DFT results

ordered PTe0.5Se0.5 (space group No. 166) by SevenNet-0 (machine-learned potential) → average volume per atom 21.4 Å3/atom
ordered SnS1.5Se0.5 (space group No. 156) by PBE+D3(BJ) → average volume per atom 23.3 Å3/atom
Cu4InGe (space group P-6m2) by DFT (PBE) → average volume per atom 14.8 Å3/atom
WMo7Ir5Pt3 (space group Pm), +2% uniaxial strain along [001] by MACE-MPA-0 (machine-learned potential) → average volume per atom 15.1 Å3/atom
Mo2CoNi (space group Pmmm) by PET-OMat-S (machine-learned potential) → average volume per atom 13.0 Å3/atom
B1 thorium(IV) carbide by rVV10 → average volume per atom 19.6 Å3/atom
ScBN2 (space group No. 156) by MACE-MPA-0 (machine-learned potential) → average volume per atom 10.0 Å3/atom
CoMnNb (space group No. 38) by DFT (PBE) → average volume per atom 13.0 Å3/atom
C15 Cu2Mg, -0.75% isotropic strain within the (111) plane by EAM (force field) → average volume per atom 15.1 Å3/atom; vs observed: unstrained Cu2Mg (Fd-3m): volume 14.42 Å³/atom (diffraction)
beta′-ZnAg (space group Pm-3m) by SevenNet-0 (machine-learned potential) → average volume per atom 16.3 Å3/atom; vs observed: volume 15.72 Å³/atom (diffraction)
ordered HfS0.5Se1.5 (space group No. 156), +2% isotropic strain within the (0001) plane by PBE+D3(BJ) → average volume per atom 24.3 Å3/atom
GaScB2N4 (space group No. 111), +0.8% [110] uniaxial strain by SevenNet-0 (machine-learned potential) → average volume per atom 9.1 Å3/atom
WTa2ZrC4 (space group No. 65), +1% isotropic strain within the (010) plane by DFT (PBE) → average volume per atom 11.6 Å3/atom
Sr11Eu3Sn3As12 (space group R3) by PBE+U → average volume per atom 30.1 Å3/atom
ZrSnSe4 (space group Cmmm), at 4.5 GPa by PET-OMAD-S (machine-learned potential) → average volume per atom 24.8 Å3/atom
VTaO4 (space group No. 65) by CHGNet 0.3.0 (machine-learned potential) (remark: not the ground state) → average volume per atom 11.5 Å3/atom
HfZrSiO6 (space group P3m1) by SevenNet-0 (machine-learned potential) → average volume per atom 10.1 Å3/atom
TlAg2Se2 (space group No. 139) by vdW-DF-cx → average volume per atom 24.1 Å3/atom
TiZrSr2O6 (space group No. 25) by MACE-MPA-0+D3(BJ) (machine-learned potential) → average volume per atom 13.5 Å3/atom
NaCuAs (space group P63/mmc) by DFT (r2SCAN) → average volume per atom 20.1 Å3/atom
hollandite-type Ru4RbO8, +1.2% isotropic strain within the (001) plane by PET-OMAD-S (machine-learned potential) → average volume per atom 12.2 Å3/atom
Ti2N2O (space group No. 36) by DFT (PBEsol) → average volume per atom 16.3 Å3/atom
Nb5TaCN5 (space group No. 156) by DFT (r2SCAN) → average volume per atom 10.8 Å3/atom
Ga2Ag2SeS3 (space group No. 8), P1 ordering, 67% unlike pairs by DFT (PBEsol) → average volume per atom 21.6 Å3/atom